{"formula": "hexagonal BN", "case": "+1% uniaxial strain parallel to [0001]", "xc": "GW (G0W0 from PBE)", "theoretical electronic band gap [eV]": 5.2, "experimental value": "unstrained BN (hexagonal (h-BN), P63/mmc): band gap 5.8 eV (reflection)"}
{"formula": "AlAs", "sg": "No. 186", "case": "keeping the AlP lattice", "xc": "GW (G0W0 from LDA)", "theoretical electronic band gap [eV]": 2.2, "experimental value": "unstrained AlAs (cubic, F-43m): band gap 2.16 eV (indirect)"}
{"formula": "Pb₂BiNbO₆", "sg": "No. 25", "xc": "HSE06@PBE", "theoretical electronic band gap [eV]": 2.3}
{"formula": "MgSnZn₂O₄", "sg": "No. 111", "xc": "PBE0@PBE", "theoretical electronic band gap [eV]": 2.1}
{"formula": "GeHf₅N₈", "sg": "No. 6", "xc": "HSE", "theoretical electronic band gap [eV]": 2.5}
{"formula": "MgO", "xc": "GGA-PBE", "theoretical electronic band gap [eV]": 4.8, "experimental value": "band gap 8.0 eV (probably optical gap)"}
{"formula": "cubic K₂SnCl₆", "xc": "HSE06@PBE", "theoretical electronic band gap [eV]": 3.8}
{"formula": "ZrTeO₄", "sg": "No. 65", "xc": "GW (G0W0 from PBE)", "theoretical electronic band gap [eV]": 1.9}
{"formula": "MgSc", "sg": "No. 166", "xc": "r²SCAN", "theoretical electronic band gap [eV]": 0.0}
{"formula": "thorutite (ThTi₂O₆)", "case": "+3% uniaxial strain parallel to [001]", "xc": "LAK", "theoretical electronic band gap [eV]": 3.6}
{"formula": "galena (PbS)", "case": "[001] axis strained by +2.4%, remaining dimensions unchanged", "xc": "GW (G0W0 from PBEsol)", "theoretical electronic band gap [eV]": 0.8, "experimental value": "unstrained PbS (Fm-3m): band gap 0.41 eV (direct)"}
{"formula": "SiC", "sg": "No. 156", "case": "applied [0001]–[11̄00] shear of +2.25%", "xc": "HSE06@PBE", "theoretical electronic band gap [eV]": 2.5, "experimental value": "unstrained SiC (phase not stated): band gap 2.3 eV (298 K, one of two polymorphs)"}
{"formula": "Rb₃InO₂", "sg": "No. 167", "xc": "HSE03", "theoretical electronic band gap [eV]": 0.4}
{"formula": "AgCrTe₂", "sg": "No. 160", "xc": "GGA-PBEsol", "theoretical electronic band gap [eV]": 0.0}
{"formula": "AgAl5S8", "sg": "F-43m", "case": "at 9 GPa", "xc": "GGA-PBE", "theoretical electronic band gap [eV]": 1.5}
{"formula": "Ag2S", "sg": "Cmcm", "case": "+2.4% biaxial strain in the (100) plane, other dimensions held", "xc": "GGA-PBEsol", "theoretical electronic band gap [eV]": 1.0, "experimental value": "unstrained Ag2S (monoclinic phase I (distorted anti-PbCl2 type), P21/c): band gap 0.9 eV (synchrotron IR transmission)"}
{"formula": "Si₂C₃", "sg": "No. 119", "case": "applied [110]–[001] shear of +3.6%", "xc": "GFN1-xTB (tight binding)", "theoretical electronic band gap [eV]": 1.7}
{"formula": "CaSc2Sn2", "sg": "P4mm", "case": "at 8 GPa", "xc": "LDA", "theoretical electronic band gap [eV]": 0.0}
{"formula": "GeSb2S4", "case": "sheet, +0.5% biaxial strain in its plane", "xc": "GGA-PBEsol", "theoretical electronic band gap [eV]": 0.0}
{"formula": "InAlO₃", "sg": "No. 160", "xc": "HSE06@PBE", "theoretical electronic band gap [eV]": 3.9}
{"formula": "Ge₃Si₃N₈", "sg": "No. 6", "case": "+1.6% (001) biaxial strain, out-of-plane dimension fixed", "xc": "HSE06@PBE", "theoretical electronic band gap [eV]": 4.5}
{"formula": "AsI₃", "sg": "No. 148", "xc": "HSE06@PBE", "theoretical electronic band gap [eV]": 2.8, "experimental value": "band gap 2.31 eV (90 K, indirect, optical absorption)"}
{"formula": "Ga₂PAs", "sg": "No. 156", "case": "keeping the Al₂PAs lattice", "xc": "GW (G0W0 from LDA)", "theoretical electronic band gap [eV]": 1.2, "experimental value": "unstrained Ga2PAs (alloy, F-43m): band gap 2.0 eV (300 K)"}
{"formula": "TaMo₃S₈", "sg": "No. 187", "xc": "r²SCAN", "theoretical electronic band gap [eV]": 0.0}